ScGa2Al2N5 in R3m, at 2.5 GPa by DFT-PBEsol -> effective mass of electrons 0.24 mₑ
MoReS₄, 2D slab by DFT-PBE -> mean NN distance 2.397 Å, thickness d from the bottommost to the topmost atom 3.267 Å, lattice constant a 3.143 Å, b-axis lattice constant 5.563 Å, mean S-site bond distance (CN = 3) 2.415 Å
BaSrZr₂O₆ in P4/mmm, No. 123 by DFT-PBEsol -> V/N 14 Å3/atom
InGa₂Al₂Sb₅ in R3m, No. 160 by PET-MAD-S 1.6 (machine-learned potential) -> elastic constant C44 22.04 GPa
LiNbO₃ in Cmcm, No. 63 by MACE-MPA-0 (machine-learned potential) -> formation enthalpy -2.5 eV atom⁻¹; vs lab value: LiNbO3 (R3c): formation enthalpy = -2.774 eV/atom
Cu₄GeSiO₈ in I-4, No. 82 by MACE-MPA-0 (machine-learned potential) -> V/N 12 Å3/atom
AuNiCu₄Ga₄ in P4mm, No. 99 by DFT-r2SCAN (remark: doubtful: it includes the strain energy of another functional's geometry) -> formation enthalpy 0.0 eV atom⁻¹
In in I-43d, No. 220, -1% biaxial strain in the (001) plane by DFT-r2SCAN -> V/N 26 Å3/atom; vs lab value: unstrained In (I4/mmm): volume = 25.49 Å³/atom (diffraction)
InGa₃N₂Sb₂ in Cm, No. 8 by DFT-PBEsol -> formation enthalpy 0.0 eV atom⁻¹
ordered ZnS₀.₅Se₀.₅ in P-4m2, No. 115 by PBEsol+U (remark: without LO-TO splitting) -> highest-frequency Γ mode without LO–TO splitting 287 cm^-1
NaLiTaNbO₆ in R3, No. 146 by PET-OMat-S (machine-learned potential) -> V/N 12 Å3/atom
Cs₂TiBr₃I₃ in R3m, No. 160, on the lattice of Cs2ZrBr3I3 by DFT-r2SCAN -> mean NN distance 2.940 Å, mean Ti-site bond distance (CN = 6) 2.653 Å
hexagonal LiO in P6₃/mmc, No. 194, -0.5% uniaxial strain along [11-20] by DFT-PBEsol (remark: without LO-TO splitting) -> highest-frequency Γ mode without LO–TO splitting 829 cm^-1; vs lab value: unstrained LiO (P63/mmc): highest zone-centre phonon = 788 cm⁻¹ (powder, Raman)
KScSn₂O₆ in P4/mmm, No. 123 by MACE-MPA-0+D3(BJ) (machine-learned potential) -> V/N 13 Å3/atom
α-BiFeO₃ by DFT-r2SCAN -> calculated smallest valence-to-conduction band gap at the same k-point 2.024 eV
ordered Sn₀.₂₅Si₀.₇₅ in P-4m2, No. 115, +1% biaxial strain in the (110) plane by DFT-PBE (remark: without LO-TO splitting) -> highest-frequency Γ mode without LO–TO splitting 437 cm^-1